## TaPtZn (P-62m)
DFT (r2SCAN) results
average volume per atom: 15.4 Å^3/atom

## orthorhombic Pd6Au5Te (Immm, no. 71)
DFT (r2SCAN) results
average volume per atom: 16.7 Å^3/atom

## monoclinic Cs4(HSeO4)2(H3AsO4)(SeO4) (P2_1, no. 4)
DFT (r2SCAN) results
average volume per atom: 16.9 Å^3/atom

## monoclinic Sb3Te2S8 (C2/m, no. 12)
r2SCAN+rVV10 results
average volume per atom: 26.5 Å^3/atom

## tetragonal TaAu3 (P4/mmm, no. 123)
DFT (r2SCAN) results
average volume per atom: 17.4 Å^3/atom

## Ta2NbMo (P4/mmm)
DFT (r2SCAN) results
average volume per atom: 17.3 Å^3/atom

## orthorhombic Cs2RbMgH5 (Immm, no. 71)
DFT (r2SCAN) results
average volume per atom: 21.0 Å^3/atom

## orthorhombic SrPt2Au10 (Fmmm, no. 69)
DFT (r2SCAN) results
average volume per atom: 19.0 Å^3/atom

## cubic Sr2Ni6B (Fm-3m, no. 225)
DFT (r2SCAN) results
average volume per atom: 13.9 Å^3/atom

## tetragonal Mn3Rh (I4/mmm, no. 139)
DFT (r2SCAN) results
average volume per atom: 14.1 Å^3/atom

## monoclinic Pd2Au8Sn (C2/m, no. 12)
DFT (r2SCAN) results
average volume per atom: 17.5 Å^3/atom

## Li3Ba2GaBi4 (P-4m2)
r2SCAN+rVV10 results
average volume per atom: 28.2 Å^3/atom

## orthorhombic Ba5Mg2In (Pbam, no. 55)
DFT (r2SCAN) results
average volume per atom: 46.1 Å^3/atom

## orthorhombic SrPdCu (Imma, no. 74)
DFT (r2SCAN) results
average volume per atom: 19.4 Å^3/atom

## rhombohedral Ac2MnPuS6 (R-3, no. 148)
DFT (r2SCAN) results
average volume per atom: 25.1 Å^3/atom

## tetragonal Ba2Pd4AgIn3 (P-4m2, no. 115)
DFT (r2SCAN) results
average volume per atom: 24.3 Å^3/atom

## tetragonal LiSr2Pd4As3 (P-4m2, no. 115)
DFT (r2SCAN) results
average volume per atom: 19.4 Å^3/atom

## monoclinic C7H6Cu2I2N2 (P2_1/c, no. 14)
r2SCAN+rVV10 results
average volume per atom: 13.1 Å^3/atom

## NpHCl5 (C2/c)
r2SCAN+rVV10 results
average volume per atom: 26.0 Å^3/atom

## trigonal CsKPbF6 (P312, no. 149)
DFT (r2SCAN) results
average volume per atom: 23.7 Å^3/atom

## monoclinic C6H11Cl3O2 (P2_1, no. 4)
r2SCAN+rVV10 results
average volume per atom: 10.0 Å^3/atom
observed: volume = 10.74 Å³/atom (293 K, diffraction)

## orthorhombic Y4ZnTe (Pnma, no. 62)
DFT (r2SCAN) results
average volume per atom: 27.4 Å^3/atom

## Rb3La2NdS6 (C2/m)
r2SCAN+rVV10 results
average volume per atom: 29.9 Å^3/atom

## orthorhombic SrCu2OSe (Cmcm, no. 63)
DFT (r2SCAN) results
average volume per atom: 16.0 Å^3/atom